| compound | symmetry | case | theory | remark | result | experiment |
|---|---|---|---|---|---|---|
| Ca4ClF7 | P-43m | - | DFT-PBEsol | - | atomic volume 14.8 Å³ per atom | - |
| RuNbO4 | Cmmm, no. 65 | neutral Ru monovacancy, 24-atom cell, from the pure elements | MACE-MPA-0 (machine-learned potential) | - | formation enthalpy 0.73 eV | - |
| ZrNbCN | R3m, no. 160 | B on the C site, 25% B | DFT-PBE | - | electronic DOS in a window of about ±0.4 eV centered on the Fermi energy 0.337 states/eV per atom | - |
| GeBi4Te7 | P-3m1, no. 164 | As on the Te site (site 2 of 4), 14.3% As | rev-vdW-DF2 | - | computed widest DOS gap near the Fermi level E_F 0.320 eV; computed energy gap between occupied and unoccupied states 0.000 eV | undoped GeBi4Te7 (P-3m1): band gap 0.21 eV (powder, temperature dependence of resistivity in the intrinsic region) |
| Sb4SSe2Te3 | - | neutral Te antisite on the Se site (6-fold site) in a sheet, 20-atom cell | HSE06@PBE | doubtful | conduction band minimum below the vacuum level 3.85 eV | - |
| BaMn2P2 | - | (101) slab, about 11 Å thick, with As for the outermost P | DFT-PBE | - | WF 3.80 eV | - |
| α-quartz-type beryllium fluoride(0001) slab | - | 5.3 Å film | PBE+D3 | doubtful: it includes the strain energy of another functional's geometry | specific surface energy 0.94 J/m² | - |
| CsCl-type CoFe | - | - | DFT-PBE | doubtful: it includes the strain energy of another functional's geometry | ΔH_f -0.05 eV/atom | - |
| In4GaAs2Sb3(11-20) slab | R3m, no. 160 | 9.0 Å film | DFT-PBE | - | mean NN distance 2.697 Å; slab thickness between the outermost nuclei 7.821 Å; closest atom–atom distance 2.502 Å | - |
| WPb2 | P6_222, no. 180 | - | DFT (LDA) | - | electronic DOS in a window of about ±0.2 eV centered on the Fermi energy 0.732 states/eV per atom | - |
| Ni3Al5 | C2/m, no. 12 | neutral Ni monovacancy (site 1 of 2), 32-atom cell, Al-rich | DFT-PBEsol | - | formation enthalpy 1.07 eV | - |
| Co3NiSi8 | Pmmm, no. 47 | Pt on the Co site (site 2 of 2), 1 in 6 | MACE-MPA-0 (machine-learned potential) | - | substitution energy 0.40 eV | - |
| rocksalt lead(II) selenide(001) slab | Fm-3m, no. 225 | 9.3 Å film | WC | - | IP 4.43 eV | - |
| Li2CuVS4 | P-42m, no. 111 | - | DFT-PBEsol | - | ΔH_f -0.94 eV/atom | - |
| AlN | - | neutral N-on-Al antisite in a sheet, 32-atom cell | DFT-PBE | doubtful | total magnetic moment per cell 0.500 Bohr magnetons; maximum spin magnetic moment on a single atom 0.147 Bohr magnetons | - |
| Al3InGa2P3As3 | Cm | - | GFN1-xTB (tight binding) | - | longitudinal sound velocity v_l (polycrystalline) 5.011 km s⁻¹; shear sound speed (polycrystalline) 2.674 km s⁻¹; θ_D from the mean sound velocity 314.7 K | - |
| Ti2Pt2GeSi | R3m, no. 160 | P on the Si site, 1 in 4 | DFT-PBEsol | - | cell parameter a 4.155 Å; lattice parameter c 20.36 Å; ⟨d⟩ from the doped site to its 4 NNs 2.525 Å; volumetric strain based on volume per atom -0.114 % | - |
| ordered W0.5Mo0.5Te2 | - | Br on the Te site (next to 2 Mo and 1 W) in a sheet, 4.17% Br | DFT-PBEsol | - | vertical distance between the top and bottom atoms 3.653 Å; ⟨d⟩ from the doped site to its 3 NNs 2.583 Å; change in the in-plane area per atom 0.075 % | - |
| Cd3HgSeS3 | Pm, no. 6 | - | PW91 | - | computed energy gap 0.42 eV | - |
| La3Pd2 | R-3, no. 148 | - | SevenNet-l3i5 (machine-learned potential) | - | ΔH_f -0.67 eV/atom | - |
| chernovite (yttrium arsenate) | - | - | HSE06@PBE | - | computed energy gap 5.61 eV | - |
| CaHgBi | F-43m, no. 216 | Mg on the Hg site, 1 in 8 | vdW-DF | doubtful: it includes the strain energy of another functional's geometry | substitution energy -0.10 eV | - |
| Mg3ZnS3O | Amm2, no. 38 | - | DFT-PBEsol | - | ΔH_f -1.51 eV/atom | - |
| ordered NbAs0.5P0.5(010) slab | Imm2, no. 44 | 6.8 Å film | DFT-PBEsol | - | WF 4.66 eV | - |
| Na2PtO2 | Immm, no. 71 | neutral Pt self-interstitial, under -1.2% of biaxial strain in the (001) plane, 35-atom cell | DFT-PBE | - | computed widest DOS gap near the Fermi level E_F 1.129 eV; computed energy gap between occupied and unoccupied states 1.129 eV | - |
| antimony triselenide (Sb2Se3) | Pnma, no. 62 | 2D sheet, 3 layers | PBE+D3(BJ) | - | cleavage energy E_cl 0.55 J/m² | - |
| Ga2AlP2As | P3m1, no. 156 | - | DFT-PBE | - | cell parameter a 3.951 Å; lattice parameter c 9.662 Å | - |
| MoSSe | Cm | sheet, 1 layer | r²SCAN+D3(BJ) | doubtful | m_h* (harmonic average over directions) 0.586 m₀ | - |
| ordered InAs0.5Sb0.5 | P3m1, no. 156 | neutral In antisite on the Sb site, under +1% of biaxial strain in the (0001) plane, 36-atom cell, from the pure elements | revPBE | doubtful: it includes the strain energy of another functional's geometry | formation enthalpy 1.30 eV | - |
| GaAlAs2 | P2/m | neutral As-on-Ga antisite, 32-atom cell, from the pure elements | SevenNet-0 (machine-learned potential) | - | formation enthalpy 0.79 eV | - |
| face-centered cubic ruthenium metal | - | substitutional Co dopant, 1 in 27 | DFT-r2SCAN | - | substitution energy 0.58 eV | - |
| NbMn | - | (010) slab, about 11 Å thick ({110} on the underlying cubic axes), with Cr for the outermost Mn | vdW-DF-cx | - | net magnetization 0.11 Bohr magnetons per atom | - |